Computed values

## Se2I (C2/m)
PET-MAD-S 1.6+D3(BJ) (machine-learned potential) results
remark: without LO-TO splitting
highest optical phonon frequency at Γ: 228 cm^-1

## Y2RuNiZn (Imm2), -1% biaxial strain in the (001) plane
PBEsol+DMFT results
largest lasting magnetic moment of any d shell in the paramagnetic regime: 0.069 μ_B
instantaneous d-shell moment (maximum over sites): 1.443 μ_B
mass enhancement factor: 1.121

## BaPd2Sn2 (C2/m), +2.4% uniaxial strain along [100]
HSE06 results
cell volume per atom: 25.6 A^3/atom

## Ti4GaSiN2 (P-6m2)
PBEsol results
lowest ω_opt(Γ) (< 0 if imaginary): 108.1 cm^-1
phonon-limited in-plane resistivity ρab at 300 K: 18.83 micro-ohm cm
phonon-induced electrical resistivity in the c direction at 300 K: 41.15 micro-ohm cm
electron-phonon coupling constant λ: 0.341
electron mean free path λ (300 K): 6.285 nm

## MnCu2Al3 (Cmmm)
HSE06 results
remark: doubtful: it relaxed to a cell whose proportions differ from the given one's by over 8%
ΔHf: -0.15 eV/atom

## SnGe4 (Imma), +2.4% (100) biaxial strain, out-of-plane dimension fixed
PBEsol results
electronic density of states near the Fermi level (within about 0.2 eV): 0.092 states/eV per atom
E_strained − E_unstrained: 12.27 meV atom⁻¹
half-trace of the in-plane stress tensor (compression negative): 3.033 GPa

## BeHg4Se5 (I-4)
HISS results
theoretical minimum direct band gap: 0.910 eV

## MgPtCuSn (F-43m)
PET-OMAD-S (machine-learned potential) results
cell volume per atom: 16.1 A^3/atom

## AlB2-type TiB2
sX-LDA results
electronic density of states near the Fermi level (within about 0.4 eV): 0.119 states/eV per atom

## ScRhIr2 (P4/mmm)
SevenNet-0 (machine-learned potential) results
GH: 48.87 GPa
polycrystalline Young's modulus (Hill): 135.4 GPa
elastic constant C11: 231.3 GPa
elastic constant C12: 196.3 GPa
elastic constant C13: 163.5 GPa
elastic constant C33: 270.1 GPa

## Nb2Ru3 (I4/mmm)
SCAN+rVV10 results
cell volume per atom: 15.4 A^3/atom

## Sc3ZnAl2 (P4/mmm), under biaxial strain of -1.5% in the (110) plane
LDA results
theoretical band gap Eg: 0.00 eV

## LaIrCu (Imma)
r²SCAN results
calculated density: 11.91 g/cc
average nearest-neighbor distance: 2.752 Å
unit-cell edge length a: 5.018 Å
b: 5.680 Å
c lattice constant: 7.723 Å
average Cu-site bond length (6 nearest neighbors): 2.640 Å

## SrCl4 (P-1)
r2SCAN+D3(BJ)-ATM results
remark: without LO-TO splitting
highest optical phonon frequency at Γ: 379 cm^-1

## TaNi2 (I4/mmm)
MACE-MPA-0 (machine-learned potential) results
max. Γ phonon freq. (computed cell): 214.8 cm^-1

## InSeO3F (P2_1/m)
LDA results
electron effective mass: 0.63 m_e

## tetragonal Cu2CdGeSe4, -3.6% (001) biaxial strain, out-of-plane dimension fixed
r²SCAN results
theoretical minimum direct band gap: 0.396 eV
lab value: unstrained Cu2CdGeSe4 (I-42m): band gap = 1.29 eV (300 K)

## damiaoite (PtIn2), sheared by +1.5% between the [110] and [001] axes
SevenNet-l3i5 (machine-learned potential) results
lowest ω_opt(Γ) (< 0 if imaginary): 111.9 cm^-1

## LaCuO3 (R-3c), under biaxial strain of -0.5% in the (10-10) plane
r²SCAN results
c lattice constant: 13.11 Å
calculated density: 7.297 g/cc
average nearest-neighbor distance: 2.048 Å
shortest Cu nearest-neighbour distance: 1.938 Å
first-shell Cu bond distance (max.): 1.948 Å
perpendicular strain ε⊥ along the (10-10) normal: 0.538 %
lab value: unstrained LaCuO3 (trigonal, R-3c): a = 5.499, c = 13.217 Å

## L12 FePt3 (Pm-3m), +3% [110] uniaxial strain
MACE-MPA-0 (machine-learned potential) results
remark: not the ground state; without LO-TO splitting
highest optical phonon frequency at Γ: 183 cm^-1

## MgCd4S2Se3 (Imm2), +3% biaxial strain in the (001) plane
PET-OMat-S (machine-learned potential) results
cell volume per atom: 28.1 A^3/atom

## Ga3BP4 (R3m)
r2SCAN+D4 results
cell volume per atom: 17.9 A^3/atom

## InGa5B2P8 (R3m)
HISS+SOC results
theoretical minimum direct band gap: 1.153 eV
directionally averaged hole effective mass (harmonic mean): 0.363 m_e

## Rb2GaScO4 (P2/m)
HSE06 results
Debye temperature derived from elastic moduli: 457.2 K

## HfMoSi2C4 (P3m1), +2% (0001) biaxial strain, out-of-plane dimension fixed
HSE03 results
remark: doubtful: the average over energy may be far from the value at the Fermi level itself, and can even change the other way
electronic density of states near the Fermi level (within about 0.2 eV): 0.279 states/eV per atom

## BaIrF6 (R-3m), +1.5% biaxial strain in the (11-20) plane, other dimensions held
SevenNet-l3i5 (machine-learned potential) results
E_strained − E_unstrained: 2.353 meV atom⁻¹
half-trace of the in-plane stress tensor (compression negative): 1.512 GPa

## rock-salt CdS (Fm-3m), +0.5% biaxial strain in the (110) plane
rVV10 results
cell volume per atom: 21.2 A^3/atom
lab value: unstrained CdS (F-43m): volume = 24.81 Å³/atom (diffraction)

## InAl2P2As (I-4m2)
GFN1-xTB (tight binding) results
remark: without LO-TO splitting
highest optical phonon frequency at Γ: 389 cm^-1

## TiClI3 (P6_3mc)
HSE06+D3 results
unit-cell edge length a: 8.653 Å
c lattice constant: 6.922 Å
calculated density: 3.433 g/cc
average nearest-neighbor distance: 2.383 Å
shortest Cl nearest-neighbour distance: 2.164 Å
first-shell Cl bond distance (max.): 2.164 Å

## Ta2HfSnSe8 (C2/m)
HISS results
remark: doubtful: it includes the strain energy of another functional's geometry
ΔE_mix vs. P2/m TaSnSe4 and P2/m TaHfSe4: 5.100 meV atom⁻¹

## HgZnSe2 (P3m1), lattice parameters set to HgZnS2 values
HSE06 results
theoretical minimum direct band gap: 0.912 eV

## NaBiTi2O6 (P4mm)
LDA+U results
remark: doubtful: it relaxed to a cell whose proportions differ from the given one's by over 8%
static dielectric constant: 79.0
lab value: Bi0.5Na0.5TiO3 (alloy, perovskite, rhombohedral, R3c): static permittivity = 705 (ceramic, 298 K, at 100 kHz, 95% dense, LCR meter)